When MoTiReS$_{6}$ (P3m1) is calculated with PBEsol, the density of states within about 0.2 eV of the Fermi energy is 0.484 states/eV per atom and the highest spin moment of any atom is 0.000 Bohr magnetons.
We ran PBEsol+DMFT on Ru$_{2}$Si (Fm$\bar{3}$m) and found that its max. long-lived d moment (PM state) is 0.184 Bohr magnetons, its max. d-shell μ$_{inst}$ is 1.515 Bohr magnetons and its m*/m$_{band}$ is 1.268.
When Ga$_{3}$AlAs$_{2}$Bi$_{2}$ (P3m1) is calculated with PBEsol, the elastic stiffness coefficient c$_{44}$ is 21.80 GPa, the Hill-averaged Poisson ratio is 0.292, the isotropic aggregate V$_{P}$ is 3.724 km s⁻¹, the polycrystalline transverse sound velocity is 2.018 km s⁻¹ and the elastic Debye temperature θ$_{D}$ is 223.6 K.
We ran r2SCAN+D3(BJ) on GaCl$_{2}$I (C2/m) (pressurized to 3 GPa) (remark: without LO-TO splitting) and found that its highest optical phonon frequency at Γ is 425 cm-1.
We ran SOGGA11 on Sn$_{4}$ZrY (F$\bar{4}$3m) and found that its density of states within about 0.2 eV of the Fermi energy is 1.165 states/eV per atom.
When MgCN$_{2}$ (magnesium cyanamide) (P6$_{3}$/mmc) (+4.5% [1$\bar{1}$00]/[0001] shear strain) is calculated with PBEsol, the lowest zone-centre optic mode frequency (negative when imaginary) is 39.42 cm-1, the direction-averaged optical dielectric constant is 3.433 and the static refractive index n(0) averaged over directions is 1.853.
We ran r2SCAN+rVV10 on Mn3B4 (Immm) and found that its volume is 8.1 A^3/atom. Experimentally, it has a volume of 8.24 Å³/atom (diffraction).
We ran PET-OMat-S (machine-learned potential) on CaYCo2Ge2 (P-3m1) (remark: doubtful: it relaxed to a cell whose proportions differ from the given one's by over 8%) and found that its polycrystalline shear modulus in the Voigt-Reuss-Hill approximation is 30.73 GPa, its Young's modulus (Voigt–Reuss–Hill average) is 81.84 GPa, its elastic stiffness coefficient c$_{11}$ is 148.6 GPa, its elastic stiffness coefficient c$_{12}$ is 93.92 GPa, its elastic stiffness coefficient c$_{13}$ is 53.81 GPa and its elastic stiffness coefficient c$_{33}$ is 84.55 GPa.
When CaCl2 (P42/mnm) is calculated with HSE06, the volume is 28.9 A^3/atom. In the lab, CaCl2 (Pnnm) shows a volume of 28.09 Å³/atom (diffraction).
When RuWTa$_{2}$ (F$\bar{4}$3m) is calculated with r2SCAN (remark: without LO-TO splitting), the highest optical phonon frequency at Γ is 199 cm-1.
We ran r2SCAN on CuNiRuTa (P$\bar{1}$) and found that its volume is 13.2 A^3/atom.
We ran PBEsol on SnGe (F-43m) (+4.5% biaxial strain in the (001) plane, other dimensions held) (remark: doubtful) and found that its ρ$_{ph}$(300 K) in the ab plane is 20.47 uOhm cm, its phonon-limited resistivity along the c axis at 300 K is 22.21 uOhm cm, its electron-phonon coupling constant λ is 0.068 and its mean free path of electrons at 300 K is 71.50 nm.
When VO$_{2}$At (Cmcm) (lattice fixed to that of TaO$_{2}$At) is calculated with r2SCAN+D3(BJ), the lowest zone-centre optic mode frequency (negative when imaginary) is -615.6 cm-1.
When Ru4Zn2GaGe (P4/mmm) is calculated with r2SCAN, the formation energy from the elements is -0.14 eV per atom.
We ran LDA on Y$_{3}$AsS$_{2}$ (P$\bar{3}$m1) (lattice fixed to that of Sc$_{3}$AsS$_{2}$) and found that its density of states within about 0.2 eV of the Fermi energy is 0.306 states/eV per atom.
We ran HSE06 on IrLiS$_{2}$ (P3m1) and found that its theoretical direct band gap is 2.487 eV.
We ran PET-OMat-S (machine-learned potential) on ordered NiIn$_{0.25}$Al$_{0.75}$ (P4/mmm) and found that its elastic stiffness coefficient c$_{44}$ is 87.26 GPa, its Hill-averaged Poisson ratio is 0.308, its isotropic aggregate V$_{P}$ is 5.723 km s⁻¹, its polycrystalline transverse sound velocity is 3.013 km s⁻¹ and its elastic Debye temperature θ$_{D}$ is 427.7 K.
We ran r2SCAN on Co$_{2}$SrGe$_{2}$ (I4/mmm) (remark: without LO-TO splitting) and found that its highest optical phonon frequency at Γ is 298 cm-1.
When AlLaSi (I4$_{1}$md) is calculated with LDA (remark: doubtful: it includes the strain energy of another functional's geometry), the formation energy from the elements is -0.69 eV per atom.
When TbSBr (P4/nmm) is calculated with PBEsol+U, the net spin moment is 2.00 μ_B/atom.
When SiTe (silicon monotelluride) (Cmc2$_{1}$) is calculated with HSE06, the theoretical E$_{gap}$ is 1.02 eV. Measurements on SiTe (amorphous) find an optical gap of 1.24 eV (mobility edge to mobility edge transition, pump-probe reflectivity).
When CdGePAs (I2$_{1}$2$_{1}$2$_{1}$) is calculated with r2SCAN+rVV10, the formation energy from the elements is -0.14 eV per atom.
We ran HSE06 on Ta2NbAu6 (R-3m) and found that its density of states within about 0.4 eV of the Fermi energy is 0.237 states/eV per atom, its polycrystalline shear modulus in the Voigt-Reuss-Hill approximation is 72.59 GPa, its Young's modulus (Voigt–Reuss–Hill average) is 194.6 GPa, its highest Γ-point phonon frequency of the simulation cell is 183.5 cm-1, its ΔE$_{mix}$ vs. P6/mmm NbAu$_{2}$ and P6/mmm TaAu$_{2}$ is -2.158 meV/atom and its Hill-averaged Poisson ratio is 0.340.
We ran PBEsol on B$_{5}$N$_{3}$PAs (Imm2) (pressurized to 8 GPa) (remark: without LO-TO splitting) and found that its highest optical phonon frequency at Γ is 1031 cm-1.
We ran MACE-MPA-0 (machine-learned potential) on MgNb$_{2}$O$_{6}$ (magnesium niobate) (Amm2) and found that its polycrystalline shear modulus in the Voigt-Reuss-Hill approximation is 14.21 GPa, its Young's modulus (Voigt–Reuss–Hill average) is 38.68 GPa, its Hill-averaged Poisson ratio is 0.361, its isotropic aggregate V$_{P}$ is 4.524 km s⁻¹, its polycrystalline transverse sound velocity is 2.108 km s⁻¹ and its elastic Debye temperature θ$_{D}$ is 271.3 K.
We ran r2SCAN on Zr$_{4}$N$_{3}$O (Cmmm) and found that its volume is 12.1 A^3/atom.
We ran PET-MAD-S 1.6 (machine-learned potential) on Mo2IrAl9 (P312) and found that its B$_{0}$ is 128 GPa.
When Al$_{2}$GaP$_{2}$As (P3m1) (pressurized to 1.5 GPa) is calculated with PBEsol (remark: without LO-TO splitting), the highest optical phonon frequency at Γ is 441 cm-1.
We ran optB88-vdW on KAcSe$_{2}$ (R$\bar{3}$m) ((0001) in-plane biaxial strain of -3%) and found that its volume is 33.1 A^3/atom.
When scheelite-type lutetium orthovanadate (I4$_{1}$/a) is calculated with PBEsol (remark: without LO-TO splitting), the highest optical phonon frequency at Γ is 825 cm-1. As measured, it has a highest zone-centre phonon of 830 cm⁻¹ (Raman).
When HfCoNiSi2 (I-4m2) is calculated with GAM, the net spin moment is 0.12 μ_B/atom.
When In4Al2PAs5 (P3m1) is calculated with r2SCAN, the volume is 26.1 A^3/atom.